DFT results

Within PBEsol, PbGeTi2O6 (space group P4/mmm) is found to have a calculated E_gap of 1.79 eV.
VWTaP3 (space group Cm) was studied in LAK, where its calculated E_gap equals 0.00 eV.
Experiment gives SiC (F-43m) a band gap of 2.2 eV (3C, bulk). 3C-SiC (space group F-43m) was studied in HSE06, where its calculated E_gap equals 2.53 eV.
MoWS2Te2 (space group P-6m2) (uniaxial [0001] strain of +0.5%) was studied in LDA, where its calculated E_gap equals 0.00 eV.
Within PBEsol+D3, CaCO3 (space group Pnma) is found to have a calculated E_gap of 4.58 eV.
Within PBE0@PBE, Ga2AlAs3 (space group P3m1) (-1.5% biaxial strain in the (0001) plane) is found to have a calculated E_gap of 2.36 eV.
Within HSE06@PBE, a sheet of Bi2Te3 is found to have a calculated E_gap of 1.39 eV.
NbTaHfN3 (space group Imm2) (at 16 GPa) was studied in optB88-vdW, where its calculated E_gap equals 0.00 eV.
A sheet of GaS (on the lattice of GaSe) was studied in HSE06, where its calculated E_gap equals 2.60 eV.
Within HSE06@PBE, Al2YLaO6 (space group R32) is found to have a calculated E_gap of 6.68 eV.
Experimentally, MoZnSr2O6 (I4/m) has a band gap of 2.7 eV (powder, diffuse reflectance). cubic MoZnSr2O6 was studied in PBE, where its calculated E_gap equals 2.06 eV.
Within revTPSS, MgInB2C2 (space group Pmm2) is found to have a calculated E_gap of 0.00 eV.
Hg5Cd2Te7 (space group R3m) was studied in PBEsol, where its calculated E_gap equals 0.00 eV.
Within optB88-vdW, SnSi2Ge3 (space group P3m1) (uniaxial [0001] strain of +2%) is found to have a calculated E_gap of 0.00 eV.
Within LAK, WTa7C6Si2 (space group Cm) (uniaxial [001] strain of +1.6%) is found to have a calculated E_gap of 0.00 eV.
Within HSEsol, Cr4OS3Cl4 (space group Pmm2) is found to have a calculated E_gap of 1.39 eV.